Compound  Space group  System  Theory  Remark  Result  observed
MoW  Amm2, #38  uniaxial strain ε = -1.5% along [010]  DFT (PBEsol)  -  mean atomic volume 15.4 Å³/atom  -
Ni2PdMn  Pmmm, #47  constrained to the MnFeNi2 lattice  DFT (PBE)  -  magnetic moment per atom 0.00 Bohr magnetons per atom  -
Ga3AlN4  P3m1  -2.25% uniaxial strain along [0001]  GW (G₀W₀@PBE)  -  calculated smallest valence-to-conduction band gap at the same k-point 3.426 eV  Ga3AlN4 (alloy, P63mc): band gap = 3.95 eV (film, 106 nm, 300 K, spectroscopic ellipsometry)
SiSn  P-3m1, #164  -  DFT (PBEsol)  -  DOS within ~0.2 eV of EF 0.306 states/eV per atom; ⟨vF⟩ 4.366 10⁵ m/s  -
GdCl3  P63/m, #176  uniaxial strain ε = +2% along [0001]  revPBE  -  magnetic moment per atom 1.75 Bohr magnetons per atom  unstrained GdCl3 (P63/m): saturation moment per atom = 1.75 μB
ZrSc2SrO6  Pmc21, #26  -  r2SCAN meta-GGA  doubtful: it includes the strain energy of another functional's geometry  formation energy from the elements -3.63 eV atom⁻¹  -
scheelite-type TcKO4  -  pressurized to 9 GPa  HSE06 hybrid DFT  -  calculated smallest valence-to-conduction band gap at the same k-point 4.484 eV  -
AlGaP2  P3m1, #156  -  DFT (PBEsol)  -  lowest zone-centre optic mode frequency (negative when imaginary) 67.93 1/cm; relative permittivity εr (electronic contribution, averaged over directions) 9.420; directionally averaged long-wavelength refractive index 3.069  -
rock-salt LaSe  Fm-3m  -  DFT (PBEsol)  -  mean atomic volume 27.3 Å³/atom  volume = 27.65 Å³/atom (diffraction)
TaLaCa2O6  I4/m, #87  -  PET-OMat-S (machine-learned potential)  without LO-TO splitting  top zone-centre optical mode 799 1/cm  -
InGaN2  P-4m2, #115  -  HSE06@PBE  -  calculated smallest valence-to-conduction band gap at the same k-point 1.333 eV  In0.5Ga0.5N (alloy, wurtzite, P63mc): band gap = 1.75 eV (film, 295 K, optical absorption)
VNbN2  Pmm2, #25  under biaxial strain of -0.8% in the (001) plane  DFT (PBE)  -  unit-cell edge length a 2.754 Å; unit cell dimension b 2.845 Å; length of lattice vector c 4.961 Å; volumetric mass density 7.344 g/cm3; mean nearest-neighbor separation 2.127 Å; minimum first-shell distance around N 2.104 Å  -